Computed values

* trigonal Li₂BaSe₂ in P3̄m1: DFT-PBEsol computed band gap Eg 2.4 eV
* orthorhombic Rb₂PdOSe in Imm2, shear strain of +1.8% between the [010] and [001] directions: DFT-r2SCAN (remark: without LO-TO splitting) highest phonon wavenumber at q = 0 (without LO–TO splitting) 417 cm-1
* monoclinic BiSbSTe₂ in Cm, +1% axial strain in the [010] direction: DFT (LDA) computed minimum direct energy gap 0.361 eV
* hexagonal Mg₂NiSi in P6₃/mmc: DFT-HSE06 computed band gap Eg 0.0 eV
* orthorhombic In₃Ga₂AlAs₆ in C222: DFT-PBEsol lowest optical phonon frequency at Γ (imaginary shown as negative) 55.67 cm-1, direction-averaged lattice contribution to the thermal conductivity at 300 K 14.87 W/(m·K), lattice thermal conductivity (κxx + κyy + κzz)/3 at 300 K with one isotope per element 14.92 W/(m·K)
* trigonal ordered MgSe₀.₅Te₀.₅ in P3m1, shear strain of +4.5% between the [0001] and [11̄00] directions: DFT-PBEsol energy relative to the unstrained structure 2.062 meV/atom, σ_shear 0.491 GPa
* ZrTi2Ru3 in P4/mmm: DFT-PBEsol (remark: without LO-TO splitting) highest phonon wavenumber at q = 0 (without LO–TO splitting) 344 cm-1
* NbPt3 in Pm-3m, on the lattice of NbRh3: optPBE-vdW (remark: without LO-TO splitting) highest phonon wavenumber at q = 0 (without LO–TO splitting) 206 cm-1
* Mg2Y3Lu in P4/mmm: DFT-r2SCAN DOS within ~0.2 eV of EF 1.249 states/eV per atom
* NaSc2BiO6 in R3: DFT-PBEsol lowest optical phonon frequency at Γ (imaginary shown as negative) 141.7 cm-1, relative permittivity εr (electronic contribution, averaged over directions) 5.041, mean long-wavelength refractive index 2.245, birefringence (ne − no) -0.094
* sphalerite ZnTe, shear strain of +3% between the [001] and [110] directions: DFT-PBEsol (remark: without LO-TO splitting) highest phonon wavenumber at q = 0 (without LO–TO splitting) 188 cm-1; vs measured: unstrained ZnTe (zinc blende, F-43m): highest zone-centre phonon = 177 cm⁻¹ (single crystal, 300 K, off-resonance Raman)
* tetragonal AgHg₂GaS₄ in I4̄2m: PET-OMAD-S (machine-learned potential) volume per atom 23 Å3/atom
* tetragonal Ni₂Co₃ in I4/mmm: DFT-PBEsol density 9.274 g cm⁻³, mean nearest-neighbour distance 2.384 Å, lattice parameter a 2.890 Å, cell length c 12.62 Å, ⟨dNN⟩ (Ni site, 8-fold coordination) 2.409 Å
* cubic BaAgZn₂ in Fm3̄m, lattice fixed to that of BaMgZn₂: DFT-r2SCAN mean nearest-neighbour distance 3.220 Å, ⟨dNN⟩ (Ag site, 8-fold coordination) 3.220 Å
* In3AlSb2As2 in R3m, -2.4% biaxial strain in the (0001) plane: MACE-MPA-0 (machine-learned potential) lowest optical phonon frequency at Γ (imaginary shown as negative) 25.40 cm-1
* fluorite CdF₂ in Fm3̄m: WC computed minimum direct energy gap 3.429 eV; vs measured: smallest direct gap = 8.7 eV
* rhombohedral SnHg₃ZnS₅ in R3m: DFT-r2SCAN harmonic average of the effective mass of holes over crystal directions 0.228 m_0
* TiZr3Pd2 in P4mm: DFT-r2SCAN DOS within ~0.4 eV of EF 0.722 states/eV per atom, highest Γ-point phonon frequency of the simulation cell 262.4 cm-1
* Pd3Zn in Pm-3m: PBEsol+SOC average electron speed at the Fermi level 3.394 10⁵ m/s
* orthorhombic B₅P₄Sb in Imm2: DFT-PBEsol B0 153 GPa
* rhombohedral ordered In₀.₄Al₀.₆P₀.₈Sb₀.₂ in R3m, +2% equibiaxial strain in (112̄0), other strain components zero: DFT-r2SCAN energy relative to the unstrained structure 10.26 meV/atom, mean in-plane stress σ∥ (positive = tensile) 3.239 GPa
* tetragonal MgCu₂SiS₄ in I4̄2m: DFT-HSE06 computed band gap Eg 3.0 eV; vs measured: MgCu2SiS4 (orthorhombic, Pmn21): band gap = 3.2 eV
* tetragonal MgPbP₂ in I4̄2d: DFT-r2SCAN elastic Debye temperature θD 261.4 K
* cubic AgScIrPt in F4̄3m: DFT-PBEsol volume per atom 16 Å3/atom